Task: estimate the r2SCAN result for Zr2Co [I4/mcm] (ISPIN = 1).
Answer: cell volume per atom 18.4 Å3/atom
As measured, Zr2Co (I4/mcm) has a volume of 18.62 Å³/atom (diffraction).

Q: What does r2SCAN give for cubic double perovskite strontium aluminum tantalate?
A: The calculated bandgap energy is 4.17 eV.

Task: estimate the r2SCAN result for Nb3W2Ge3 [C2/m].
Answer: calculated density 11.22 g/cm3, signed distance to the hull of all other phases (positive above) 53 meV/atom, cohesion energy 6.15 eV/atom and density of states at the Fermi level 0.54 per eV per atom

Task: estimate the r2SCAN result for lithium titanium silicate [P4/nmm].
Answer: modulus of rigidity 68.6 GPa and E 171 GPa

Task: estimate the r2SCAN+rVV10 result for NaPrSe2 [R-3m].
Answer: enthalpy of formation -1.95 eV/atom

Task: estimate the PET-MAD corrected by r2SCAN, by classical dynamics at 300 K result for Ta4SiO12 [I-4] (temperature: 1200).
Answer: linear expansion coefficient α at 300 K from MD with a DFT-corrected force field 4.0 ppm/°C

Q: What does r2SCAN+rVV10 give for PdRuF7 [Imma]?
A: The calculated density is 4.36 g/cm3, the signed distance to the hull of all other phases (positive above) is 13 meV/atom, the cohesion energy is 3.69 eV/atom and the density of states at the Fermi level is 0.14 per eV per atom.

Q: What does r2SCAN give for Pb2PdTeO6 [R-3]?
A: The net magnetic moment μ is 0.00 Bohr magnetons per atom.

Q: What does r2SCAN give for Ag2UTcO6 [R-3]?
A: The cell volume per atom is 12.8 Å3/atom.

Task: estimate the r2SCANh result for Cr2Mo2N5 [I4/mmm].
Answer: calculated bandgap energy 0.00 eV

Q: What does r2SCAN give for Ba2BiRuO6 [R-3]?
A: The enthalpy of formation is -2.05 eV/atom.

Task: estimate the r2SCAN+rVV10 result for TiNiSb [F-43m].
Answer: calculated density 7.41 g/cm3, signed distance to the hull of all other phases (positive above) 48 meV/atom, cohesion energy 4.77 eV/atom and density of states at the Fermi level 0.74 per eV per atom

Task: estimate the r2SCAN+rVV10 result for Bi6Cr2O15 [Ccc2].
Answer: net magnetic moment μ 0.00 Bohr magnetons per atom

Q: What does PBE0 give for CaBeH4 [I41/a]?
A: The calculated bandgap energy is 4.74 eV.

Q: What does r2SCAN+rVV10 give for MgAl2H8 [P2]?
A: The enthalpy of formation is -0.09 eV/atom.
Experimentally, MgAl2H8 (P-3m1) has a formation enthalpy of -23.1 kcal/mol.

Q: What does r2SCANh give for CaMn2Sb2 [P42mc]?
A: The net magnetic moment μ is 0.00 Bohr magnetons per atom.

Task: estimate the r2SCAN+rVV10 result for BaMgZr2Se6 [P-31m].
Answer: enthalpy of formation -1.69 eV/atom

Q: What does r2SCAN give for KCr3Se2S3 [C2/m]?
A: The maximum local magnetic moment is 2.83 μB, the saturation magnetization is 0.19 T and the lowest energy among non-FM spin configurations, referenced to FM is -43.4 meV per magnetic atom.

Task: estimate the r2SCAN+rVV10 result for defect chalcopyrite cadmium gallium telluride [I-4].
Answer: calculated density 5.66 g/cm3, signed distance to the hull of all other phases (positive above) -16 meV/atom and cohesion energy 2.93 eV/atom
When it is measured, the density is 5.77 g/cm³ (defect chalcopyrite).

Q: What does r2SCAN+D4 give for molybdenum difluoride dioxide [Fmm2]?
A: The calculated bandgap energy is 3.43 eV.

Q: What does r2SCAN give for CsTlO [C2/m]?
A: The calculated bandgap energy is 1.80 eV.

Q: What does PBE give for Ba2Cr4SiAs3 [P4mm]?
A: The enthalpy of formation is -0.40 eV/atom.

Task: estimate the r2SCAN result for Na2MgC4 [P42/nnm].
Answer: calculated E_g (direct) 4.55 eV

Q: What does PBE give for Zr4Ga2As3S3 [Cmm2]?
A: The cell volume per atom is 18.3 Å3/atom.